Computed values

r2SCAN+D3 predicts that orthorhombic Rh2Si (Pnma, orthorhombic) has an a of 5.404 Å, a lattice parameter b of 3.908 Å and a unit cell dimension c of 7.350 Å. Experiment gives it a = 5.41, b = 3.93, c = 7.38 Å (X-ray diffraction, on the paper's own axes).
SCAN predicts that ZnO (remark: without LO-TO splitting) has a highest Γ-point phonon frequency of 548 cm⁻¹. Measurements on it find a highest zone-centre phonon of 551.7 cm⁻¹ (single crystal, 10 K, inelastic neutron scattering).
MS2 gives orthorhombic Cs2CrO4 (Pnma, orthorhombic) a formation energy from the elements of -2.0 eV per atom. In the lab, it shows a formation enthalpy of -2.116 eV/atom (orthorhombic).
HSE06+D3 predicts that monoclinic NiPS3 (C2/m, monoclinic) (remark: D3 may have made this false) has an a of 5.770 Å, a lattice parameter b of 9.994 Å, a unit cell dimension c of 6.476 Å and a β of 107.26 °. Experimentally, it has a = 5.812 Å (on the paper's own axes).
PBE predicts that spinel ZnFe2O4 (Fd-3m, cubic) has a computed Eg (direct) of 0.36 eV. Measurements on it find a smallest direct gap of 2.3 eV (spinel, optical).
PBE predicts that tetragonal Zr2Ag (I4/mmm, tetragonal) has a volume of 21 Å^3/atom. Experimentally, it has a volume of 21.08 Å³/atom (diffraction).
r2SCAN gives spinel ZnCr2S4 (Fd-3m) a formation energy from the elements of -1.1 eV per atom.
BLYP predicts that orthorhombic Re2P (Pnma, orthorhombic) has a volume of 15 Å^3/atom. Experimentally, it has a volume of 13.62 Å³/atom (diffraction).